compound & space group & lab value & theory & remark & result \\
\hline
Mg2Pt3Al5 & Cmc21 & - & DFT (r2SCAN) & - & Im ε_inter at ħω = 0.5 eV 132; Im ε_inter at ħω = 0.75 eV 72; Im ε_inter at ħω = 1 eV 51; Im ε_inter at ħω = 1.25 eV 35; Im ε_inter at ħω = 1.5 eV 24; Im ε_inter at ħω = 2 eV 19 \\
C8H9F2N3O4 & P21 & - & r2SCAN+rVV10 shifted to the HSE06 gap & - & principal refractive index at 589 nm (35° from a) 1.58; b-axis refractive index at 589 nm 1.73; index of refraction at 589 nm for light polarized 23° from the c-axis 1.76 \\
TiAu4 & Immm & - & DFT (r2SCAN) & - & magnitude of ms(Ti) with SOC 0.64 μ_B; net spin moment with SOC 0.79 μB per formula unit \\
K6BiF12 & R-3 & - & DFT (r2SCAN) & - & DOS(EF) (with SOC) 0.64 per eV per atom \\
Np2Rh3Ir3 & Pmmm & - & DFT (r2SCAN) & - & DOS(EF) (with SOC) 1.40 per eV per atom \\
KAl(NH2)4 & C2221 & - & DFT (r2SCAN) & - & NN N–H separation 1.01 Å; NN Al–N separation 1.85 Å; NN K–N separation 2.96 Å \\
YRhO3 & Cmcm & - & DFT (r2SCAN) & - & effective mass of electrons 1.60 m_e \\
NaTbO2 & I41/amd & - & DFT (r2SCAN) & - & hydrostatic bulk modulus 96.0 GPa \\
LiZnF4 & P21/c & - & DFT (r2SCAN) & - & NN Zn–F separation 1.85 Å; NN Li–F separation 2.00 Å \\
La2MnPt3As4 & P-4m2 & - & DFT (r2SCAN) & - & magnitude of ms(Mn) with SOC 3.84 μ_B \\
K5Np2F12 & P-1 & - & r2SCAN+U & - & spin polarization of the current 100 % \\
osarsite (OsAsS) & - & - & r2SCAN shifted to the HSE06 gap & - & principal refractive index at 589 nm (7° from a) 4.17; refractive index at 589 nm approximately along c* 4.46; b-axis refractive index at 589 nm 4.88 \\
CdCrF6 & R-3 & - & r2SCAN+U & - & ⟨q_Bader⟩(Cd) 1.58 e; ⟨q_Bader⟩(Cr) 2.35 e; ⟨q_Bader⟩(F) -0.66 e \\
LiUTiS4 & Imma & - & DFT (r2SCAN) & - & magnetization 0.23 T; spin polarisation P(EF) 100 % \\
Cs2CO3 & P21/c & volume 21.21 Å³/atom (diffraction) & DFT (r2SCAN) & - & average volume per atom 21.2 A^3/atom \\
BaCaMgAsP & Cmc21 & - & r2SCAN+rVV10 & - & ⟨q_Bader⟩(Ba) 1.34 e; ⟨q_Bader⟩(Ca) 1.40 e; ⟨q_Bader⟩(Mg) 1.57 e; ⟨q_Bader⟩(As) -2.14 e; ⟨q_Bader⟩(P) -2.16 e \\
LaTiN2 & Pmmn & - & DFT (r2SCAN) & - & average volume per atom 14.0 A^3/atom \\
ScCuZnIn & F-43m & - & DFT (r2SCAN) & - & partial DOS of Sc 3d states at EF per eV and Sc atom 0.63; partial DOS of Cu 3d states at EF per eV and Cu atom 0.055; partial DOS of Zn 3d states at EF per eV and Zn atom 0.007; partial DOS of In 5s states at EF per eV and In atom 0.012; partial DOS of In 5p states at EF per eV and In atom 0.18 \\
Ba4As & Cm & - & r2SCAN+rVV10 & metallic, and in good metals electrons carry most of the heat & B/G 2.00; P-wave velocity VP 2.48 km/s; transverse elastic wave velocity vt 1.36 km/s; average sound velocity 1.52 km/s; Debye temperature (ΘD) 123 K; minimum lattice thermal conductivity 0.21 W m⁻¹ K⁻¹ \\
Au4InSn2Bi & I4/mmm & - & DFT (r2SCAN) & - & ωp 8.10 eV; root-mean-square Fermi velocity 12.1 ×10⁵ m/s; electrical resistivity times electron MFP 9.61 ×10⁻¹⁶ Ω m²; min. plasma freq. 8.09 eV; maximum plasma frequency 8.11 eV; ρλ product along the best axis 9.39 ×10⁻¹⁶ Ω m² \\
BaLaMnN4 & P21/m & - & DFT (r2SCAN) & - & Ba 5p orbital occupancy per atom 5.9; DOS-weighted average of E − E_VBM over occupied Ba 5p states -11.66 eV; La 5d orbital occupancy per atom 1.4; DOS-weighted average of E − E_VBM over occupied La 5d states -2.36 eV; La 4f orbital occupancy per atom 0.2; DOS-weighted average of E − E_VBM over occupied La 4f states -1.26 eV \\
Sr2Pd5Cu2Bi & P4/mbm & - & DFT (r2SCAN) & - & ωp 2.65 eV; root-mean-square Fermi velocity 5.09 ×10⁵ m/s; electrical resistivity times electron MFP 37.6 ×10⁻¹⁶ Ω m²; min. plasma freq. 2.37 eV; maximum plasma frequency 3.13 eV; ρλ product along the best axis 29.2 ×10⁻¹⁶ Ω m² \\
CrTa2S6 & C2/m & - & r2SCAN+rVV10 & - & average volume per atom 19.7 A^3/atom \\
La2Ni3Si6 & Cmmm & - & DFT (r2SCAN) & - & EFG Vzz (La) 6.55 ×10²¹ V/m²; La-site field-gradient asymmetry parameter 0.59; absolute value of the nuclear quadrupole coupling constant of lanthanum 32.6 MHz; highest nuclear quadrupole resonance frequency of lanthanum 6.74 MHz \\
Li2Ba2CeS5 & C2/m & - & DFT (r2SCAN) & - & NN Li–S separation 2.33 Å; NN Ce–S separation 2.67 Å; NN Ba–S separation 3.11 Å \\
1H-CaAlSi & P-6m2 & - & DFT (r2SCAN) & - & formation energy -0.45 eV/atom \\
La6C2N & C2/m & - & r2SCAN+rVV10 & - & avg. Bader vol. (La) 32.1 Å³; avg. Bader vol. (C) 17.8 Å³; avg. Bader vol. (N) 14.7 Å³ \\
Ni3Pt3Ga2 & Pmmm & - & DFT (r2SCAN) & - & average volume per atom 13.2 A^3/atom \\
Ba2SrNp3N8 & R3m & - & DFT (r2SCAN) & - & Nv at room temperature 1.4e+21 cm^-3; VB1–VB2 splitting in the spin channel of the VBM 0.00 eV; ΔE to VB top of opposite spin 0.02 eV \\
Ti2VSe4 & Cm & - & DFT (r2SCAN) & - & ⟨q_Bader⟩(Ti) 1.55 e; ⟨q_Bader⟩(V) 1.26 e; ⟨q_Bader⟩(Se) -1.09 e \\
Ba8PN2 & C2/m & - & r2SCAN+rVV10 & - & elastic constant C46 1.1 GPa \\
BaPdH2Cl8 & P-1 & - & r2SCAN+rVV10 & - & average volume per atom 21.9 A^3/atom \\